C4H3BrN2 (space group P21/c, #14), at 2 GPa by r2SCAN+D3(BJ) (remark: without LO-TO splitting) → maximum zone-center phonon frequency (no LO-TO splitting) 3195 cm⁻¹
SrCuGe3 (space group I4mm, #107) by r2SCAN meta-GGA (remark: without LO-TO splitting) → maximum zone-center phonon frequency (no LO-TO splitting) 219 cm⁻¹
Mg2Sc2O5 (space group P63/mmc, #194) by SevenNet-l3i5 (machine-learned potential) (remark: without LO-TO splitting) → maximum zone-center phonon frequency (no LO-TO splitting) 650 cm⁻¹
MgZrAg (space group P4/nmm, #129) by HSE06 hybrid DFT (remark: without LO-TO splitting) → maximum zone-center phonon frequency (no LO-TO splitting) 236 cm⁻¹
HfTa (space group Pm-3m, #221), ε_biax = -2.25% in the (001) plane by HSEsol (remark: without LO-TO splitting) → maximum zone-center phonon frequency (no LO-TO splitting) 139 cm⁻¹
MoMnFeAl (space group F-43m, #216) by PET-OMat-S (machine-learned potential) (remark: without LO-TO splitting) → maximum zone-center phonon frequency (no LO-TO splitting) 349 cm⁻¹
Mg2Pd5P2 (space group P4/mmm, #123) by DFT (PBEsol) (remark: without LO-TO splitting) → maximum zone-center phonon frequency (no LO-TO splitting) 510 cm⁻¹
Ni3Ag2Al (space group C2/m, #12) by EAM (force field) (remark: without LO-TO splitting) → maximum zone-center phonon frequency (no LO-TO splitting) 263 cm⁻¹
La2Cu2AlInGa4 (space group Pmm2) by HSE06 hybrid DFT (remark: without LO-TO splitting) → maximum zone-center phonon frequency (no LO-TO splitting) 270 cm⁻¹
CBrN (space group P4/nmm), at 0.5 GPa by DFT-LDA (remark: without LO-TO splitting) → maximum zone-center phonon frequency (no LO-TO splitting) 2207 cm⁻¹; vs measured: CBrN (Pmmn) at ambient pressure: highest zone-centre phonon = 2190 cm⁻¹ (polycrystal, 78 K, Raman)
W7Ni (space group Im-3m) by EAM (force field) (remark: without LO-TO splitting) → maximum zone-center phonon frequency (no LO-TO splitting) 245 cm⁻¹
Co2Cu3Au3 (space group P2/m, #10) by MACE-MPA-0 (machine-learned potential) (remark: without LO-TO splitting) → maximum zone-center phonon frequency (no LO-TO splitting) 217 cm⁻¹
WInO4 (space group P-3m1, #164) by PET-OMat-S (machine-learned potential) (remark: without LO-TO splitting) → maximum zone-center phonon frequency (no LO-TO splitting) 949 cm⁻¹
B4P3Bi (space group Amm2, #38) by SevenNet-l3i5 (machine-learned potential) (remark: without LO-TO splitting) → maximum zone-center phonon frequency (no LO-TO splitting) 831 cm⁻¹
Fe2Ge4SeTe5 (space group C2/m) by SevenNet-0 (machine-learned potential) (remark: without LO-TO splitting) → maximum zone-center phonon frequency (no LO-TO splitting) 198 cm⁻¹
SrNi2In2 (space group C2/m, #12) by r2SCAN meta-GGA (remark: without LO-TO splitting) → maximum zone-center phonon frequency (no LO-TO splitting) 223 cm⁻¹
Pb4SSe2Te (space group P-4m2, #115) by DFT (PBEsol) (remark: without LO-TO splitting) → maximum zone-center phonon frequency (no LO-TO splitting) 191 cm⁻¹
Mg2InN (space group R-3m) by DFT-LDA (remark: without LO-TO splitting) → maximum zone-center phonon frequency (no LO-TO splitting) 517 cm⁻¹
Al3PAs2 (space group I-4m2) by DFT (PBEsol) (remark: without LO-TO splitting) → maximum zone-center phonon frequency (no LO-TO splitting) 423 cm⁻¹
Fe14MnCo (space group I4/mmm, #139) by MACE-MPA-0 (machine-learned potential) (remark: without LO-TO splitting) → maximum zone-center phonon frequency (no LO-TO splitting) 254 cm⁻¹
spinel-type Li2MoO4 by PET-OMAD-S (machine-learned potential) (remark: without LO-TO splitting) → maximum zone-center phonon frequency (no LO-TO splitting) 896 cm⁻¹
Pd4NiCuSn2 (space group Pmmm), +1.5% shear strain between [010] and [001] by DFT (PBEsol) (remark: without LO-TO splitting) → maximum zone-center phonon frequency (no LO-TO splitting) 224 cm⁻¹
Co6CdHg2Si3 (space group Cmmm, #65) by PET-OMat-S (machine-learned potential) (remark: without LO-TO splitting) → maximum zone-center phonon frequency (no LO-TO splitting) 365 cm⁻¹
Ti2SiMoC4 (space group C2/m, #12) by DFT (PBEsol) (remark: without LO-TO splitting) → maximum zone-center phonon frequency (no LO-TO splitting) 760 cm⁻¹
Pb3Sn3S2Se4 (space group P-3m1, #164) by r2SCAN meta-GGA (remark: without LO-TO splitting) → maximum zone-center phonon frequency (no LO-TO splitting) 228 cm⁻¹
Zr2NiRu (space group Pmc21) by MACE-MPA-0 (machine-learned potential) (remark: without LO-TO splitting) → maximum zone-center phonon frequency (no LO-TO splitting) 169 cm⁻¹
Mo5Ag3 (space group Cmm2, #35) by PET-OMat-S (machine-learned potential) (remark: without LO-TO splitting) → maximum zone-center phonon frequency (no LO-TO splitting) 241 cm⁻¹
GeSn3TeSe3 (space group Amm2, #38) by PET-MAD-S 1.6 (machine-learned potential) (remark: without LO-TO splitting) → maximum zone-center phonon frequency (no LO-TO splitting) 167 cm⁻¹
Pb2RuTaO6 (space group P4/mmm, #123) by DFT (PBEsol) (remark: without LO-TO splitting) → maximum zone-center phonon frequency (no LO-TO splitting) 760 cm⁻¹
Nb5W4Ta (space group P4/mmm, #123) by HSE06 hybrid DFT (remark: without LO-TO splitting) → maximum zone-center phonon frequency (no LO-TO splitting) 265 cm⁻¹
TaNbC2 (space group P-6m2), at 5 GPa by r2SCAN meta-GGA (remark: without LO-TO splitting) → maximum zone-center phonon frequency (no LO-TO splitting) 750 cm⁻¹
W2Mo5 (space group I4/mmm, #139) by EAM (force field) (remark: without LO-TO splitting) → maximum zone-center phonon frequency (no LO-TO splitting) 246 cm⁻¹